crystal  space group  case  functional  remark  result  experiment
triclinic C7H6FN3O4S2  P1  ε_biax = +2.4% in the (001) plane  optB88-vdW  doubtful  direction-averaged hole mass mh (harmonic mean) 7.905 m_e  -
trigonal LaYGeN2O2  P3m1  -  hybrid DFT (HSE06)  -  formation enthalpy -1.84 eV atom⁻¹  -
monoclinic Co2Ag2CuNi  C2/m  -  PET-OMat-S (machine-learned potential)  -  GH 46.09 GPa; VRH-averaged elastic modulus E 124.0 GPa; ν_VRH 0.345; polycrystalline P-wave velocity 4.541 km/s; shear sound speed (polycrystalline) 2.209 km/s; θD from elastic constants 311.4 K  -
cubic Ta6InSn  Pm-3  -  DFT-PBEsol  -  formation enthalpy 0.02 eV atom⁻¹  -
rhombohedral Ta2GaC  R-3m  -  hybrid DFT (HSE06)  -  calculated band-gap energy 0.00 eV  -
C15 ZrFe2  Fd-3m  -  mBEEF  -  mean atomic volume 14.6 Å3/atom  volume = 14.83 Å³/atom (diffraction)
rhombohedral PbGe3Te4  R3m  pressure: 1 GPa  DFT-PBEsol  -  median photon energy of the optical transitions 1.626 eV  -
orthorhombic TaPt2Pd  Pmmn  -  WC  -  mean atomic volume 15.3 Å3/atom  -
tetragonal Nb3W4Mo  P4/mmm  -  TPSS  -  reflectance (589 nm) 57.90 %; n(589 nm) 3.439; imaginary part of the refractive index at 589 nm 3.602; n(193 nm) 0.976; imaginary part of the refractive index at 193 nm 3.092  -
InGa3Al2N6  R3  -1% biaxial strain in the (11-20) plane  HSE06@PBE  -  calculated minimum direct band gap 3.283 eV  -
Rb3KCa2Pb2  Pm  -  DFT (r2SCAN)  -  lattice parameter a 7.497 Å; cell length b 7.502 Å; lattice constant c 7.591 Å; ρ_calc 3.142 g/cm3; average nearest-neighbour interatomic distance 3.543 Å; conventional unit-cell parameter β 102.1 degrees  -
rhombohedral VMn2GaO6  R3  ε_biax = +1.6% in the (0001) plane  MACE-MPA-0 (machine-learned potential)  -  mean atomic volume 11.0 Å3/atom  -
cubic CrNbZn4  F-43m  -  PET-OMat-S (machine-learned potential)  -  polycrystalline P-wave velocity 5.034 km/s; shear sound speed (polycrystalline) 3.040 km/s; θD from elastic constants 410.1 K  -
monoclinic C8H4N2S2  P2_1/c  -  HSE06+D3  -  calculated minimum direct band gap 3.889 eV; direction-averaged hole mass mh (harmonic mean) 2.925 m_e  -
orthorhombic BeHg3STe3  Amm2  -  hybrid DFT (HSE06)  -  formation enthalpy -0.29 eV atom⁻¹  -
MgScAlTe4  I-4  -1% uniaxial strain along [110]  DFT-PBEsol  -  calculated minimum direct band gap 1.671 eV  -
monoclinic CsCuAs  C2/m  ε_biax = -1% in the (100) plane  hybrid DFT (HSE06)  -  DOS near EF (about ±0.2 eV) 0.277 states/eV per atom  -
CoAl2SO8  Cmmm  -0.8% biaxial strain in the (001) plane  DFT-PBEsol  -  mean atomic volume 8.4 Å3/atom  -
cubic Y2O3  Ia-3  -  MACE-MPA-0 (machine-learned potential)  -  mean atomic volume 15.3 Å3/atom  volume = 14.90 Å³/atom (295 K, diffraction)
tetragonal Hf4MnFe3  P4/mmm  pressure: 2 GPa  DFT-PBEsol  -  mean atomic volume 14.7 Å3/atom  -
Li4FeN2  Immm  -  r2SCAN+rVV10  doubtful: this method may have relaxed the cell to another structure than the given one  mean atomic volume 12.3 Å3/atom  -
orthorhombic ScB3N4  Amm2  -  MS1  -  formation enthalpy -0.75 eV atom⁻¹  -
tetragonal Ta2CrCo  P4/mmm  -  HISS  -  wavenumber of the lowest-lying optical phonon at the Brillouin zone centre (negative if imaginary) 100.5 cm⁻¹  -
rhombohedral CsClF6  R-3  -  HSE06+BSE  -  lowest direct exciton binding energy 2.979 eV; E_opt (first bright exciton) 2.582 eV; photon energy at which the absorption coefficient reaches 10 μm⁻¹ 2.528 eV  -
trigonal InBN2  P3m1  -  rev-vdW-DF2  -  DOS near EF (about ±0.4 eV) 0.523 states/eV per atom  -
tetragonal Mn2PtPdNi2  P4/mmm  -  PET-OMat-S (machine-learned potential)  -  formation enthalpy -0.11 eV atom⁻¹  -
orthorhombic CuAgSb2O4  Pmn2_1  -  MACE-MPA-0 (machine-learned potential)  doubtful: it relaxed to a cell whose proportions differ from the given one's by over 8%  GH 16.68 GPa; VRH-averaged elastic modulus E 45.07 GPa; ν_VRH 0.351; polycrystalline P-wave velocity 3.337 km/s; shear sound speed (polycrystalline) 1.598 km/s; θD from elastic constants 215.9 K  -
cubic TiRhCoTl  F-43m  -  SevenNet-0 (machine-learned potential)  -  polycrystalline P-wave velocity 3.985 km/s; shear sound speed (polycrystalline) 1.041 km/s; θD from elastic constants 141.4 K  -
monoclinic HfMoZr4N6  Pm  +2.4% strain applied along the [001] axis  PBEsol+DMFT  -  maximum PM-phase persistent d-shell moment 0.196 Bohr magnetons; largest instantaneous d-shell magnetic moment 1.639 Bohr magnetons; quasiparticle mass enhancement 1.085  -
Bi4Te3S3  Cm  -  PET-OMAD-S+D3(BJ) (machine-learned potential)  -  mean atomic volume 27.7 Å3/atom  -
orthorhombic Ni5B2  Cmmm  spin polarization neglected  hybrid DFT (HSE06)  -  calculated band-gap energy 0.00 eV  -
tetragonal LiAg2BiSe4  I-4  -  SOGGA  -  mean atomic volume 26.2 Å3/atom  -